formula; space group; system; theory; remark; result; experiment
HgS4Zn3; Cmmm; -; PET-OMat-S (machine-learned potential); without LO-TO splitting; top zone-centre optical mode 298 cm⁻¹; -
BaCuF4; P4/mbm; -; r²SCAN; without LO-TO splitting; top zone-centre optical mode 493 cm⁻¹; -
As4CdIn4Se; R3m; -; PET-MAD-S 1.6 (machine-learned potential); -; E_form -0.4 eV per atom; -
Al2Cu2Pt; Cm; -; r²SCAN; -; E_form -0.5 eV per atom; -
BaS2Sn; Pm; -; PBEsol; -; minimum optical phonon frequency ω_min at the Γ point (imaginary modes negative) 63.86 cm⁻¹; -
Br6SrTh; C2/m; on the lattice of CaThBr6; DD-RSH-CAM; -; computed lowest direct bandgap 6.378 eV; -
CdCu3Y2; P4mm; -; LDA; doubtful: it includes the strain energy of another functional's geometry; E_form -0.2 eV per atom; -
InNaSe2; P-3m1; -2% biaxial strain in the (0001) plane; r²SCAN; -; "energy relative to the unstrained structure 7.380 meV per atom; half-trace of the in-plane stress tensor (compression negative) -2.522 GPa"; -
P3Sn; Pmm2; on the lattice of SnAs3; PBEsol; -; minimum optical phonon frequency ω_min at the Γ point (imaginary modes negative) -264.2 cm⁻¹; -
Ag2CdMg; Fm-3m; -; OFR2; -; V/N 18 Å^3/atom; volume 18.29 Å³/atom (diffraction)
Ga2MgSe2Te2; C2; +1% biaxial strain in the (100) plane; DD-RSH-CAM; -; computed lowest direct bandgap 2.575 eV; -
HRbS; Cmcm; +2% biaxial strain in the (001) plane; r2SCAN+D3(BJ); -; V/N 26 Å^3/atom; -